Simulation summary

formula  symmetry  system  method  remark  result  lab value
NbHfSn2O6  Fm-3m  -  DFT (PBEsol)  -  density of states N(E) averaged over approximately E_F ± 0.2 eV 0.434 states/eV per atom  -
NiSi  P6_3/mmc  -  DFT (PBE)  -  mean atomic volume 12.9 Å3/atom  NiSi (Pnma): volume 12.10 Å³/atom (diffraction)
Ge  P4_32_12  uniaxial [110] strain of +1.5%  MACE-MPA-0 (machine-learned potential)  -  mean atomic volume 22.1 Å3/atom  unstrained Ge (P43212): volume 20.45 Å³/atom (diffraction)
WSSe  -  nanosheet  DFT (PBE)  -  computed VBM–CBM gap 1.70 eV  -
ZnMgTe2  P3m1  -  DFT (PBE)  -  crystal density 4.472 g/cm^3; avg. NN distance r_NN 2.716 Å; lattice parameter along the a axis 4.474 Å; lattice parameter c 7.388 Å; ⟨d⟩ from the Te site to its 4 NNs 2.751 Å  -
W5Ta3  Pmmm  -  DFT (LDA)  -  lowest optical phonon frequency at Γ (imaginary shown as negative) 91.08 cm⁻¹  -
cubic BaTiO3  Pm-3m  -  PET-MAD-S 1.6 (machine-learned potential)  -  mean atomic volume 12.7 Å3/atom  volume 12.86 Å³/atom (diffraction)
Mo2S3Se  -  sheet  r2SCAN+rVV10  -  E_vac − E_CBM 4.30 eV  -
cubic Laves phase Ru2Th  -  biaxially strained by +2% in the (001) plane  DFT (PBEsol)  -  lowest optical phonon frequency at Γ (imaginary shown as negative) 23.98 cm⁻¹  -
Pd5InAs  P4/mmm  -1% biaxial strain in the (001) plane  MACE-MPA-0 (machine-learned potential)  -  E_strain 1.801 meV per atom; mean in-plane stress σ_∥ (positive = tensile) -1.763 GPa  -
B4N3Sb  C2/m  -  r2SCAN+SOC  doubtful: it includes the strain energy of another functional's geometry  enthalpy of formation -0.70 eV atom⁻¹  -
α-MgLiP  -  uniaxially strained by +1% along [110], zero transverse strain  DFT (PBEsol)  -  E_strain 0.549 meV per atom; axial stress under uniaxial loading (tensile positive) 1.113 GPa  -